Crystal; Symmetry; Case; observed; Theory; Remark; net magnetization [μ_B/atom]
tetragonal SmB5C; P4mm, no. 99; -; -; HSE12s; -; 0.9
trigonal MoV2Se4Te2; P3m1, no. 156; with the lattice vectors of Ta2MoSe4Te2; -; HSE; -; 0.2
MnCo2Ge; Fm-3m; +1.6% biaxial strain in the (001) plane; unstrained MnCo2Ge (Fm-3m): saturation moment per atom 1.25 μB (polycrystal, 4.2 K, magnetisation at 70 kOe); GGA-PBEsol; -; 1.3
LuNi5; P6/mmm; -; -; r²SCAN; -; 0.3
perovskite MnTlF3; -; uniaxial strain ε = -2% along [001]; -; PBEsol+SOC; -; 0.0
Ba4TiRuO8; Cmmm; -1.5% uniaxial strain along [010]; -; DFT-LDA; -; 0.1
trigonal IrMo2O6; P-3m1, no. 164; at 7.5 GPa; -; OFR2; not the ground state; 0.4
orthorhombic ReTiV2S8; Pmm2, no. 25; Pmm2-type order, 57% pairs of dissimilar atoms; -; rVV10; -; 0.1
trigonal ScMnSb2; P-3m1, no. 164; -; -; HSE; -; 1.0
tetragonal Ni3PtFe2Mn2; I4mm, no. 107; -; -; WC; -; 1.4
orthorhombic Mn2RuTaO8; Imm2, no. 44; -; -; r²SCAN; -; 0.2
orthorhombic RhCo2Fe; Pmm2, no. 25; -; -; GGA-PBEsol; not the ground state; 1.5
hexagonal Ni5Mg; P-62m, no. 189; -; -; DFT-LDA; -; 0.3
monoclinic Au8Fe2Nb; C2/m, no. 12; with the lattice vectors of NbFe2Pd8; -; r²SCAN; -; 0.6
1T-VTe2; P-3m1, no. 164; uniaxial strain ε = -0.5% along [0001]; -; DFT-LDA; -; 0.2
orthorhombic Fe2CdO4; Imma, no. 74; -; -; r²SCAN; -; 0.0